Calculated properties

[r²SCAN+rVV10] PtPdSrAs₂ [P2₁/c, No. 14]: shear modulus = 32 GPa, tensile modulus = 88 GPa
[Boltzmann equation in r²SCAN, with Si's mass set to 72.6] chalcopyrite BeSiAs₂ [I4̄2d, No. 122], temperature: 300, mass of: Si, mass: 72.6: off-diagonal share of the phonon thermal conductivity at 300 K from r2SCAN Boltzmann transport with one atomic species assigned a different mass = 0.29 %, four-phonon contribution to the total scattering rate of heat-carrying phonons at 300 K with one element's mass modified (BTE, r2SCAN) = 5.8 %, Λ50 at 300 K (phonon BTE, r2SCAN, mass of one element changed) = 495.4 nm, a-axis lattice thermal conductivity κ_lat at 300 K with mass substitution on one element (r2SCAN, phonon BTE) = 59.03 W m-1 K-1, phonon thermal conductivity along the b axis at T = 300 K from r²SCAN Boltzmann transport calculations with the mass of one atomic species modified = 59.03 W m-1 K-1, κL along c at 300 K (r2SCAN BTE, mass of one atomic species changed) = 57.56 W m-1 K-1
[DFT-r2SCAN] NiGeS [Pca2₁, No. 29]: cell volume per atom = 14.8 A^3/atom
[DFT-PBEsol] Hf₆C [R3̄, No. 148]: smallest principal value of the phonon-limited resistivity tensor at 300 K = 52.66 μΩ cm, ρ_max/ρ_min over crystal directions = 2.13, phonon-limited electrical resistivity at 77 K from the Ziman formula = 15.03 μΩ cm, temperature coefficient of the phonon-limited resistivity at 300 K = 0.360 % per K, electron mean free time in the Drude model at 300 K = 12.2 fs, plasma frequency (PBEsol) = 2.22 eV
[DFT-r2SCAN] BaMg2O3 [Immm], temperature: 900, carriers: electrons, doping: 19: n-type power factor anisotropy at 900 K (AMSET, best-axis peak over worst-axis value at the same doping) = 129.1, peak dimensionless figure of merit for electron carriers at 900 K with an assumed phonon thermal conductivity κph = 0.17, deformation potential Ξ of the conduction band = 2.1 eV, ε∞ (AMSET input) = 3.5, static dielectric constant used in AMSET = 15.3, polar phonon effective energy ħω_eff = 54 meV
[r²SCAN+D4] Y₄N₃ [R3̄m, No. 166]: density = 5.48 g/cm3, ΔE vs. competing phases = 23 meV atom⁻¹, DOS at the Fermi level = 0.22 per eV per atom
[r²SCAN+rVV10] TlYP2Se6 [P21]: total magnetic moment per atom = 0.00 Bohr magnetons per atom
[DFT-r2SCAN] InKSe₂ [I4̄2d, No. 122]: cell volume per atom = 32.7 A^3/atom [measured: InKSe2 (C2/c): volume = 31.17 Å³/atom (diffraction)]
[DFT-r2SCAN] MnGe2Te4 [R-3m]: density = 6.01 g/cm3, ΔE vs. competing phases = 11 meV atom⁻¹, E_coh per atom = 3.06 eV per atom, DOS at the Fermi level = 0.33 per eV per atom
[r²SCAN+rVV10] Pb₂Te₃ [C2/c, No. 15], (201̄) facet: surface energy γ = 0.41 J/m²
[a fit to the RPA's screening (on r²SCAN's bands)] Ga₂Li₂GeS₆ [Fdd2, No. 43]: inverse screening radius = 1.21 Å⁻¹
[DFT-r2SCAN] Ti₂Sc₂N₃ [C2/m, No. 12]: width of the energy window where the principal components of Re ε differ in sign = 0.00 eV, C* value in CIELAB colour space = 7, L* = 74, a* (+ red, − green) = -5, b* value = 5, smallest principal value of ħω_p = 2.19 eV